DFT (PBEsol) run on SrPdH6 (space group R-3m), -0.75% uniaxial strain along [0001] finished: volume per atom = 10 Å³/atom
SevenNet-l3i5 (machine-learned potential) run on hafnium titanium oxide Hf2TiO6 (space group C2/m) finished: volume per atom = 14 Å³/atom
PET-MAD-S 1.6 (machine-learned potential) run on Mg3Zn2STe4 (space group Cm) finished: volume per atom = 29 Å³/atom
r2SCAN meta-GGA run on manganese aluminum telluride MnAl2Te4 (space group I-42m) finished: volume per atom = 32 Å³/atom
r2SCAN+D3(BJ)-ATM+SOC run on intermetallic Zr2ZnAl3 (space group P6_3/mmc) finished: volume per atom = 17 Å³/atom
DFT-LDA run on Cd2AuZn3 (space group R-3m) finished: volume per atom = 16 Å³/atom
HSE12 run on GeSi8C (space group R3m) finished: volume per atom = 18 Å³/atom
PET-OMAD-S (machine-learned potential) run on intermetallic MgZr2Ir3 (space group P4/mmm) finished: volume per atom = 17 Å³/atom
DFT-LDA run on K4Na3LiS2Se2 (space group Fmm2) finished: volume per atom = 24 Å³/atom
PET-OMat-S (machine-learned potential) run on barium lead sulfide BaPb2S3 (space group P-3m1) finished: volume per atom = 29 Å³/atom
HSE06+D3(BJ) run on CF5NS2 (space group P-1), at 3 GPa finished: volume per atom = 13 Å³/atom; vs experimental value: CF5NS2 (P-1) at ambient pressure: volume 15.72 Å³/atom (diffraction)
DFT (PBEsol) run on Mg2Sb3As (space group C2) finished: volume per atom = 28 Å³/atom
GFN1-xTB (tight binding) run on Ge5C (space group P3m1) finished: volume per atom = 21 Å³/atom
HSE12s run on HfSeH2 (space group R3m) finished: volume per atom = 12 Å³/atom
rSCAN run on platinum boride PtB2 (space group Pmmn) finished: volume per atom = 10 Å³/atom
HSE12s run on Ni5PdCu2 (space group I4/mmm) (remark: doubtful) finished: volume per atom = 13 Å³/atom
DFT-LDA run on In3AlP2Sb2 (space group Cmm2) finished: volume per atom = 28 Å³/atom
DFT (PBEsol) run on InGa2P2Sb (space group Imm2) finished: volume per atom = 24 Å³/atom
BLYP run on AlB2-type NbB2 (space group P6/mmm) finished: volume per atom = 10 Å³/atom
optB88-vdW run on HfTiSe2Te2 (space group P2/m), -1% [010] uniaxial strain finished: volume per atom = 27 Å³/atom
DFT (PBEsol) run on BaSrGe2O6 (space group Fm-3m) finished: volume per atom = 11 Å³/atom
PET-OMat-S (machine-learned potential) run on B3P2Sb (space group P3m1) finished: volume per atom = 14 Å³/atom
r2SCAN meta-GGA run on tantalum niobium phosphide TaNb3P4 (space group Cm) finished: volume per atom = 16 Å³/atom
MS-B86bl run on cesium lead gallium chloride CsPbGaCl6 (space group P312) finished: volume per atom = 38 Å³/atom